First-principles data

α-GeSe [Pnma], sheet, 3 layers | rev-vdW-DF2 | calculated band gap: 0.87 eV; vs experiment: GeSe (Pnma): band gap 1.26 eV (nanostructure, 4 layers, diffuse reflectance)
Sc3AlN4 [P-43m] | r2SCANh | calculated band gap: 3.76 eV
CdZnNb2O7 [C2, #5] | GGA-PBE | calculated band gap: 3.24 eV
B1 gallium mononitride | GGA-PBEsol | calculated band gap: 0.53 eV; vs experiment: GaN (P63mc): band gap 3.4 eV (bulk)
In2SeS [R3m, #160], two-dimensional (2D) nanosheet, thickness of 3 layers | LDA | calculated band gap: 0.71 eV
orthorhombic yttrium manganate [Pnma, #62] | GGA-PBEsol | calculated band gap: 0.00 eV; vs experiment: YMnO3 (hexagonal, P63cm): optical gap 1.28 eV (single crystal, 298 K, absorption edge)
BeCdHgSe3 (11-20) [P3m1, #156], 6.1 Å thin film | HSE06 | calculated band gap: 2.32 eV
SnGeSi2O8 [P1] | PBEsol0 | calculated band gap: 5.51 eV